Simulation summary

- layered perovskite KLaTiO4, (001)-plane biaxial strain: -0.8%: PBEsol electron band mass 0.80 mₑ
- ordered W0.75Mo0.25Se2 (Imm2), (010)-plane biaxial strain: -2.25%, cell clamped out of plane: PBE+D3(BJ) (remark: doubtful) electron band mass 0.41 mₑ
- Y2SiGeO7 (Cm): GLLB-SC electron band mass 0.53 mₑ
- KCrP2O7 (C2), on the lattice of KCrAs2O7: PBE (remark: doubtful) electron band mass 2.72 mₑ
- In3GaAl2N6 (Cm), (001)-plane biaxial strain: +2.4%, cell clamped out of plane: PBEsol electron band mass 0.11 mₑ
- KMnI3 (P63/mmc): PBE electron band mass 1.37 mₑ
- TiSiC2 (Cm), with the lattice vectors of HfSiC2: PBEsol (remark: doubtful) electron band mass 0.97 mₑ
- CaAl2SnO6 (R32), at 15 GPa: vdW-DF-cx electron band mass 0.34 mₑ
- MgSn5O6 (P4mm), +2.4% biaxial strain in the (001) plane, other dimensions held: revPBE+D3 electron band mass 0.37 mₑ
- W3MoS3Se5 (P3m1), -2.4% biaxial strain in the (0001) plane: PBE+D3(BJ) electron band mass 0.53 mₑ
- Mo4SSe5Te2 (P3m1): PBE+D3(BJ) electron band mass 0.62 mₑ
- Cd2Zn3Se4Te (Imm2): LDA (remark: doubtful: the gap is so narrow that the bands may be inverted) electron band mass 0.04 mₑ
- cubic zinc sulfide, (001)-plane biaxial strain: -2.4%: LDA electron band mass 0.17 mₑ [measured: unstrained ZnS (F-43m): electron mass = 0.2 m_e (infrared cyclotron resonance in pulsed fields)]
- ZnGe2O5 (P-1): PBEsol electron band mass 0.25 mₑ
- Na4Mg2SeS3 (P1): PBEsol electron band mass 0.28 mₑ
- anatase titanium dioxide (I4_1/amd): optB86b-vdW electron band mass 0.58 mₑ [measured: electron mass = 1 m_e (anatase, smallest effective mass, slightly oxygen-deficient)]
- Ba2ZrSnO6 (P4/mmm), (001)-plane biaxial strain: +0.5%: PBEsol electron band mass 0.31 mₑ
- Hf3Si3N8 (Imm2), at 16 GPa: PBEsol electron band mass 0.81 mₑ
- LuAl3O6 (R3), uniaxial strain ∥ [1-100]: +1.6%, transverse dimensions constant: PBE electron band mass 0.37 mₑ
- beta-Ge3N4 (P63/m), +2.4% uniaxial strain along [0001]: PBEsol electron band mass 0.22 mₑ
- ZnPtO3 (Cmcm), at 2 GPa: r²SCAN electron band mass 0.92 mₑ
- Na4SnO3 (Cc), (100)-plane biaxial strain: -2.4%: PBEsol+D3(BJ) electron band mass 1.54 mₑ
- HfGeSi4N8 (Pm), (001)-plane biaxial strain: -2.4%: PBEsol (remark: doubtful) electron band mass 1.28 mₑ
- SnSi2O6 (C222), on the lattice of GeSi2O6: r²SCAN electron band mass 0.62 mₑ
- vacancy-ordered double perovskite cesium hexachloroplumbate(IV): PBE+D3(BJ) electron band mass 0.62 mₑ
- Mg6S5Se (P3m1): PBE electron band mass 0.25 mₑ
- CsRbBa2I6 (P4/mmm), at 2 GPa: PBEsol electron band mass 0.37 mₑ
- La2GaAlS6 (C2/m): LDA electron band mass 0.43 mₑ
- Cd3Zn4S4Se3 (R3m): PBE electron band mass 0.11 mₑ
- KBiSn2O6 (C2/m): PBEsol+U electron band mass 0.37 mₑ
- ordered MoS1.5Te0.5 (Imm2), (010)-plane biaxial strain: +0.75%: PBE+D3(BJ) electron band mass 0.61 mₑ
- orthorhombic silicon disulfide (Ibam): r²SCAN+rVV10 electron band mass 0.86 mₑ